* MoWTa, slab cut parallel to the (100) plane, about 8 Å thick (on the ordered crystal's own axes), with Ti for the outermost Mo: GGA-PBEsol vacuum work function 3.8 eV
* W₅Mo in Cmmm, (010) slab, 6.7 Å film: EAM (force field) specific surface energy 2.6 J/m²
* Sb₃In₂GaSe₆Te₃, two-dimensional crystal: HSE06 (remark: doubtful) conduction band minimum below the vacuum level 4.0 eV
* naumannite (Ag₂Se), (100) slab, 4.5 Å film: GGA-PBEsol E_vac − E_VBM 5.5 eV
* ordered Ge₀.₇₅Si₀.₂₅ in P1̄, point defect v_Ge× (next to 2 Ge and 2 Si), 32-atom cell, Si-rich: rev-vdW-DF2 (remark: doubtful: it includes the strain energy of another functional's geometry) formation energy 2.6 eV
* SnPbTe₂ in R3̄m: GGA-PBE a-axis lattice constant 4.576 Å, lattice parameter c 22.45 Å, theoretical density 7.109 g cm⁻³, mean nearest-neighbour (NN) spacing 3.221 Å, minimum distance between any two atoms 3.203 Å
* ordered PdSn₀.₅Ge₀.₅ in Pmn2₁, (100) slab, 5.3 Å film: GGA-PBEsol vacuum work function 4.4 eV
* Cd₂Cs₂I₅Br in I4/mmm: GGA-PBEsol G_VRH 10.56 GPa, E_VRH 27.59 GPa, highest Γ-point phonon frequency of the simulation cell 141.7 cm-1, Voigt-Reuss-Hill Poisson ratio ν_VRH 0.306, longitudinal sound speed in the polycrystalline material 2.736 km/s, transverse elastic wave velocity in the polycrystal 1.446 km/s
* ZrN in P6₃/mmc, (101̄0) slab, 11.0 Å film: GGA-PBEsol specific surface energy 2.4 J/m²
* rhombohedral NbKO₃, point defect Ta_Nb, 1 in 7: GGA-PBEsol substitutional energy -0.5 eV
* SnAuCu in I4/mmm: GGA-PBE heat of formation -0.1 eV per atom
* Ga₃NSb₂ in I4̄m2, (100) slab, 5.8 Å film: RPBE vacuum work function 4.3 eV
* PdFe in R3̄m, (112̄0) slab, 4.1 Å film: MEAM (force field) specific surface energy 2.0 J/m²
* ordered InP₀.₁₂₅Sb₀.₈₇₅ in P1, point defect Pᵢ×, 32-atom cell, from the pure elements: GGA-PBEsol formation energy 1.8 eV
* CrSi2-type TaGe₂: MS2 N(E) within ~0.2 eV of EF 0.384 states/eV per atom
* AlBN<sub>2</sub> in Cm, zinc on the boron site (site 3 of 3), 11.1% Zn-doped: PBE+D3(BJ) a-axis lattice constant 9.418 Å, b-axis length 2.858 Å, lattice parameter c 8.210 Å, average nearest-neighbor distance at the 4-coordinate dopant site 1.956 Å, volume change per atom 3.632 %
* MoTaTi₂Si₄ in Pmm2: LDA calculated band gap 0.0 eV
* HgK₄AsP in R3m: PET-MAD-S 1.6 (machine-learned potential) volume 37 Å3/atom
* TaSiC2 in R3m: MACE-MPA-0 (machine-learned potential) G_VRH 54.62 GPa, E_VRH 147.7 GPa, c11 265.7 GPa, c12 130.7 GPa, c13 120.9 GPa, c33 225.3 GPa
* In3GaTeSe3 in P3m1, As substituting for Se (site 3 of 3), 8.33% As: PBE+D4 (remark: doubtful) total spin magnetic moment of the cell 0.159 Bohr magnetons, max. atomic spin moment ms 0.034 Bohr magnetons
* SiO₂ in Ima2: GGA-PBE calculated maximum gap around the Fermi energy 5.679 eV, calculated occupied-unoccupied gap 5.679 eV [experiment: SiO2 (phase not stated): band gap 9.0 eV (300 K)]
* AgTi₃ in P6₃/mmc, (0001) slab, 4.8 Å film: GGA-PBEsol vacuum work function 4.3 eV
* Li2AuGa in F-43m: GGA-PBEsol a-axis lattice constant 6.172 Å [experiment: a = 6.188 Å]
* vacancy-ordered double perovskite MoCs₂Cl₆, point defect Clᵢ×, 36-atom cell, from the pure elements: GGA-PBE formation energy 0.8 eV
* NbTaHf₂C₄ in C2/m: PET-OMat-S (machine-learned potential) frequency of the lowest Γ-point optical mode (negative values denote imaginary frequencies) 119.4 cm-1
* Zn6S5Se in P3m1, P substituting for S (site 3 of 5), 1 in 20: GGA-PBEsol a-axis lattice constant 3.811 Å, lattice parameter c 18.84 Å, average nearest-neighbor distance at the 4-coordinate dopant site 2.288 Å, volume change per atom 0.300 %
* AlNi in P2₁3: r²SCAN N(E) within ~0.2 eV of EF 0.285 states/eV per atom
* Si2GeSn in P3m1, neutral Si-on-Sn antisite, 36-atom cell, from the pure elements: GGA-PBEsol formation energy -0.3 eV
* ScGaBiAlO6 in R3: GGA-PBEsol me* 0.74 mₑ
* BaHfCCl in R3m, (11-20) surface, 7.1 Å film: PET-OMat-S (machine-learned potential) specific surface energy 0.5 J/m²
* ZnSiN₂ in P3m1: HSE06@PBE calculated Eg (direct) 2.251 eV
* rhombohedral perovskite CoLaO₃, point defect Sn_Co, 1 in 8: GGA-PBEsol N(E) within ~0.4 eV of EF 0.469 states/eV per atom, spin polarisation in the vicinity of the Fermi level -61.25 %, total spin magnetic moment of the cell 9.841 Bohr magnetons, max. atomic spin moment ms 1.878 Bohr magnetons